Task: estimate the r²SCAN result for Al$_{3}$YO$_{6}$ (space group C2/m) (temperature: 300, grain: 20).
Answer: κ$_{L}$ along c at 300 K (r2SCAN-BTE) 14.04 W/(m K)

Task: estimate the r2SCAN+U result for Mo$_{2}$V$_{2}$O$_{11}$ (space group R-3m).
Answer: shear modulus G 32 GPa and Young's modulus of elasticity 80 GPa

Task: estimate the HSE06 result for BiAs$_{3}$O$_{6}$ (space group P2$_{1}$3).
Answer: enthalpy of formation -1.1 eV per atom

Task: estimate the r2SCAN+D4, from the Fermi surface result for AgTe2 (space group P-3m1).
Answer: average plasma frequency 6.93 eV

Q: What does r²SCAN give for manganese carbodiimide (space group P6$_{3}$/mmc) (temperature: 300) (remark: without scattering by spins)?
A: The κ$_{L}$ along the highest-κ direction at 300 K (r2SCAN, BTE) is 9.72 W/(m K), the isotropic average of the lattice thermal conductivity tensor at 300 K without isotopic disorder (phonon Boltzmann equation, r2SCAN meta-GGA) is 8.86 W/(m K), the aa component of the lattice thermal conductivity tensor at 300 K (BTE with r2SCAN force constants) is 8.43 W/(m K), the κ$_{ph}$(300 K) parallel to b from the Peierls–Boltzmann equation at the r²SCAN level is 8.43 W/(m K) and the κ$_{L}$ along c at 300 K (r2SCAN-BTE) is 9.72 W/(m K).

Q: What does PBEsol give for HoNi2RuB2 (space group Cmmm)?
A: The theoretical density is 9.88 g/cm3 and the DOS(E$_{F}$) is 0.24 per eV per atom.

Task: estimate the HSE06 result for strontium aluminum tantalate (space group P6$_{3}$mc).
Answer: calculated minimum direct band gap 5.08 eV, calculated SOC-corrected band gap 5.05 eV, theoretical density 6.28 g/cm3 and ΔE vs. competing phases 88 meV/atom

Q: What does r²SCAN give for ZnAl3SiAs5 (space group R3m)?
A: The net magnetic moment μ is 0.0 μB/atom.

Q: What does r2SCAN+rVV10 give for the (01-18) surface of SbAsTe2Se (space group R3m)?
A: The surface energy σ is 0.3 J m-2.

Task: estimate the r²SCAN result for a (112) slab of Al$_{2}$Ga$_{2}$Ba (space group I4/mmm).
Answer: vacuum work function 3.5 eV

Task: estimate the r2SCAN+rVV10 result for the (11-23) surface of K2Cu3Se3 (space group P63/mcm).
Answer: surface energy σ 0.4 J m-2

Q: What does r²SCAN give for NiSmB$_{4}$ (space group Pbam)?
A: The K$_{0}$ is 197 GPa.

Task: estimate the strained cells' levels (r2SCAN, without spin-orbit coupling) result for La3InPo6 (space group Cmc21) (temperature: 900, bands: hse06, carriers: holes, doping: 19).
Answer: deformation potential constant for holes 2.2 eV

Q: What does r²SCAN give for LiGe (space group P2/m)?
A: The width of the spectral range with hyperbolic behavior is 0.00 eV, the chroma is 3, the CIE 1976 lightness (L*) is 84, the colour coordinate a* is 1, the b* value is -3 and the lowest of the three principal plasma energies is 3.90 eV.

Q: What does r2SCAN, at 300 K with vibrations give for lakargiite (calcium zirconate)?
A: The equilibrium volume at 300 K (r2SCAN + phonons) is 13.04 Å³/atom.
Measurements on CaZrO3 (Pnma) find a volume of 12.87 Å³/atom (diffraction).

Q: What does r²SCAN give for Tb7Al (space group Fm-3m) (remark: 4f moments left out)?
A: The net magnetic moment μ is 0.0 μB/atom.